DFT-PBEsol predicts that α-Zr2N2S (under biaxial strain of +1.2% in the (11-20) plane) has an atomic volume of 14.5 A^3/atom. As measured, unstrained Zr2N2S (P-3m1) has a volume of 14.43 Å³/atom (diffraction).

DFT-PBE gives Sc4GeAlC2 (P-6m2) an atomic volume of 17.2 A^3/atom.

DFT (LDA) gives MgCd2Zn3O6 (P3m1) (+1% biaxial strain in the (0001) plane) an atomic volume of 12.7 A^3/atom.

DFT-r2SCAN predicts that RuAsSb (Pmn21) has an atomic volume of 19.1 A^3/atom.